Computed values

Fe<sub>2</sub>O<sub>3</sub> (R-3c), [11-20] axis strained uniaxially by +2%
functional: PBE
average volume per atom: 8.8 Å³ per atom
expt.: unstrained Fe2O3 (R-3c): volume 10.06 Å³/atom (diffraction)

Ge<sub>2</sub>Sc<sub>2</sub>Te<sub>5</sub> (P-3m1)
functional: rVV10
average volume per atom: 29.8 Å³ per atom

CaReSbBi (I4/mmm)
functional: PBEsol
average volume per atom: 23.8 Å³ per atom

Li3Zn2Bi2 (C2/m)
functional: vdW-DF
average volume per atom: 22.1 Å³ per atom